Simulation summary

- MgCaS<sub>2</sub> (No. 63): PET-OMAD-S+D3(BJ) (machine-learned potential) V/N 20.9 Å3/atom
- ZrAuZn4 (P6/mmm): vdW-DF-C09 V/N 15.5 Å3/atom
- Hf2MoPd (P4/mmm): vdW-DF3-opt1 V/N 17.6 Å3/atom
- Heusler SnPd<sub>2</sub>Ti (No. 225): HSE V/N 16.4 Å3/atom
- Hf<sub>2</sub>LiN<sub>3</sub> (No. 164): GGA-PBEsol V/N 11.3 Å3/atom
- K<sub>3</sub>LiS<sub>2</sub> (No. 115): HSE V/N 30.1 Å3/atom
- Zn<sub>2</sub>HgMgTe<sub>4</sub> (No. 8): BEEF-vdW V/N 33.3 Å3/atom
- ZnLu<sub>2</sub>Mg (No. 225): HSE V/N 23.7 Å3/atom
- YSF (P4/nmm): SevenNet-l3i5 (machine-learned potential) V/N 19.3 Å3/atom; vs observed: YSF (P63/mmc): volume = 19.88 Å³/atom (diffraction)
- AuPdTi (No. 107): DFT-LDA V/N 15.2 Å3/atom
- PbHgS<sub>2</sub> (No. 8): BEEF-vdW V/N 31.5 Å3/atom
- Ru<sub>3</sub>Ir (No. 194): OFR2 V/N 13.6 Å3/atom
- Si7C (Pm): HSE12s V/N 17.2 Å3/atom
- TaAlCa<sub>2</sub>O<sub>6</sub> (No. 148): SevenNet-0 (machine-learned potential) V/N 11.4 Å3/atom
- GaIn<sub>3</sub>P<sub>4</sub> (No. 25): r²SCAN V/N 24.3 Å3/atom
- ZrNa<sub>2</sub>K<sub>2</sub>Se<sub>4</sub> (No. 12): r²SCAN V/N 29.1 Å3/atom